Simulation summary

Formula  Space group  Method  Remark  Cell volume per atom [Å³ per atom]  expt.
AlCoY2  P4/mmm, tetragonal  PET-OMat-S (machine-learned potential)  -  21  -
ZrHfBa4O8  Cmmm, orthorhombic  HSE06  -  17  -
HfSrBaS4  Cmmm, orthorhombic  HISS  -  27  -
Pt2PdCu3  P4/mmm  PBEsol  -  13  -
Mg5ZnGe3O12  P1  PBEsol  -  13  -
Ni2Pd3Fe  P2/m, monoclinic  HSE06  doubtful: it relaxed to a cell whose proportions differ from the given one's by over 8%  14  -
NpNaCO5  Pmn21, orthorhombic  MACE-MPA-0 (machine-learned potential)  -  15  volume = 14.16 Å³/atom (diffraction)
infinite-layer CuBaO2  -  HSE12s  -  15  -
Pb6SeS5  P-62m, hexagonal  PBEsol  -  26  -
Al7RhCoCu2  C2, monoclinic  r²SCAN  -  14  -
ZnBaO2  Cmcm, orthorhombic  PBEsol  -  15  ZnBaO2 (P3121): volume = 17.00 Å³/atom (diffraction)
H2Cd2O3  P-3m1, trigonal  r²SCAN+D3(BJ)  -  11  -
TaAgPt3  Cm  PBEsol  -  16  -
GaAlLi2SeTe3  P1, triclinic  HSE06  -  28  -
MgTi4Rh5  P4/mmm  PBEsol  -  15  -
MgPd2Zn5  C2/m  HSE06  -  15  -
CdHgZn2S3Se  Cm  r²SCAN  -  23  -
Ta2TiGe6  C222, orthorhombic  PET-MAD-S 1.6 (machine-learned potential)  -  16  -
Mo3BaTe3  P63/m, hexagonal  PET-OMat-S (machine-learned potential)  -  27  -
Cd2LiAg2Au4  Cm, monoclinic  HSE06  -  18  -
Rb4KF5  I4/mmm  SevenNet-l3i5+D3(BJ) (machine-learned potential)  -  22  -
Al6Pt2WNb3  R3m, rhombohedral  r²SCAN  -  15  -
Cr2GaC  R-3m  PBEsol  -  11  -
CuPd3Mg4  C2/m, monoclinic  r²SCAN  -  16  -
CsCaSbCl6  P312  HSE06  -  37  -
In2Au3Ag3  C2, monoclinic  PBEsol  -  18  -
stannite SnFeCu2S4  -  MACE-MPA-0 (machine-learned potential)  not the ground state  20  volume = 19.91 Å³/atom (diffraction)
ZnAgCuSiS2Te2  C2, monoclinic  PBEsol  -  23  -
SrAgTeF  P4/nmm  r²SCAN+SOC  -  23  -
ZnIr5Nb4  P4/mmm, tetragonal  MACE-MPA-0 (machine-learned potential)  -  16  -
LiScF4  I41/a  PET-MAD-S 1.6+D3(BJ) (machine-learned potential)  -  10  -
MgYCo4  F-43m  r²SCAN  -  14  -